DFT results

We ran GGA-PBEsol on AgNa2LaI6 (R3) and found that its bulk elastic modulus is 19 GPa.

We ran PET-OMat-S (machine-learned potential) on InSiCN (P3m1) (remark: without LO-TO splitting) and found that its ω_max(Γ) is 796 cm-1.

When Ca2AsH (P-3m1) is calculated with GGA-PBEsol (remark: without LO-TO splitting), the ω_max(Γ) is 490 cm-1.

We ran GGA-PBEsol on In7NP6 (I-4m2) and found that its bulk elastic modulus is 73 GPa.

When CsKPdC2 (P3m1) is calculated with r²SCAN (remark: without LO-TO splitting), the ω_max(Γ) is 1862 cm-1.

When Ba2PtSe (R-3m) is calculated with HSE, the theoretical smallest valence-to-conduction band gap at the same k-point is 2.160 eV.

We ran r²SCAN on CaInFeF6 (P312) and found that its lowest Γ-point phonon frequency excluding acoustic modes (imaginary reported as negative) is 47.22 cm-1.

When In2HgTe2 (P21/m) is calculated with r²SCAN (remark: without LO-TO splitting), the ω_max(Γ) is 118 cm-1.

We ran r²SCAN+D3(BJ) on Ca2PI (R3m) (remark: doubtful: it includes the strain energy of another functional's geometry) and found that its formation energy is -1.70 eV atom⁻¹.

We ran WC on LiIn3 (I4/mmm) and found that its formation energy is -0.18 eV atom⁻¹.

We ran r²SCAN+D4 on Ba3Ca3SeS5 (Cm) and found that its m_h* (harmonic average over directions) is 0.592 mₑ.

We ran HSE on Ca3La3Rh3PdPt2 (C2) and found that its theoretical bandgap energy is 0.00 eV.

When InSb-I is calculated with GGA-PBEsol (remark: without LO-TO splitting), the ω_max(Γ) is 173 cm-1. Experiment gives InSb (F-43m) a highest zone-centre phonon of 184.8 cm⁻¹.

When CaMgSeS (Amm2) is calculated with MACE-MPA-0 (machine-learned potential) (remark: without LO-TO splitting), the ω_max(Γ) is 317 cm-1.

When LuHBr2 (P63/mmc) is calculated with rVV10, the bulk elastic modulus is 33 GPa.

When Ag2PbZrS2Se2 (C2) is calculated with r²SCAN, the m_e* is 0.62 mₑ.